First-principles data

Magnéli phase V5O9 by hybrid DFT (HSE06) => theoretical bandgap 1.5 eV; vs expt.: band gap = 0.2 eV
ZrNiSn half-Heusler by hybrid DFT (HSE06) => theoretical bandgap 0.6 eV; vs expt.: band gap = 0.45 eV (half-Heusler, single crystal, optical reflectivity with Kramers-Kronig analysis)
VO(OH)2 in C2/c, monoclinic by r2SCAN+U+rVV10 => theoretical bandgap 1.5 eV
Ba(SH)2 in P-3m1, trigonal by hybrid DFT (HSE06) => theoretical bandgap 4.2 eV
ordered In0.75Al0.25N in Cm, monoclinic by hybrid DFT (HSE06) => theoretical bandgap 1.5 eV
CuZn2AlSe4 in Pmn21, orthorhombic by hybrid DFT (HSE06) => theoretical bandgap 2.3 eV
NiAs-type NiBi in P63/mmc by DFT-PBEsol => theoretical bandgap 0.0 eV; vs expt.: band gap = 0 eV (B8_1, a metal, no gap)
CaSc2O4 in Pnma, orthorhombic by hybrid DFT (HSE06) => theoretical bandgap 5.2 eV